First-principles data

## UPt5Al2 [I4/mmm]
DFT (PBEsol) results
lowest optical phonon at the zone centre (negative if imaginary): 63.49 cm⁻¹

## LiNi5 [P-62m]
PBEsol+DMFT results
largest lasting moment of a d shell in the paramagnet: 0.329 μB
largest instantaneous moment of a d shell: 1.021 μB
mass enhancement of the quasiparticles: 2.256

## Hf2SnO [Cc]
HSE06 hybrid DFT results
density of states within about 0.2 eV of the Fermi level: 0.177 states/eV per atom
shear modulus (Hill average): 52.41 GPa
Young's modulus (Hill average): 139.3 GPa
Poisson's ratio (Hill average): 0.329
longitudinal speed of sound in a polycrystal: 4.285 km/s
transverse speed of sound in a polycrystal: 2.162 km/s

## MgCd2Sc6In3 [C2/m]
DFT (PBEsol) results
formation energy: -0.39 eV/atom

## La2Co2PbGe3Si2 [Iba2]
MACE-MPA-0 (machine-learned potential) results
bulk modulus: 89 GPa

## L10 FePt [P4/mmm]
DFT (PBEsol) results
volume: 13.5 Å³/atom
lab value: volume 13.80 Å³/atom (diffraction)

## W5Ge3 [I4/mcm]
r2SCAN meta-GGA results
volume: 15.1 Å³/atom

## GeSi11 [P31m]
r2SCAN meta-GGA results
hole mass (harmonic mean over directions): 0.252 m_e

## Hf4Ru3Zn [P4/mmm]
r2SCAN meta-GGA results
volume: 17.1 Å³/atom

## CoCuNi4Al8 [P2/m]
DFT (PBEsol) results
volume: 13.0 Å³/atom

## Zr2TaMn3 [P4/mmm], -0.8% uniaxial strain along [001]
r2SCAN meta-GGA results
remark: doubtful
spin polarisation near the Fermi level: -37.14 %

## AuPbBi [Fddd]
MACE-MPA-0 (machine-learned potential) results
formation energy: -0.05 eV/atom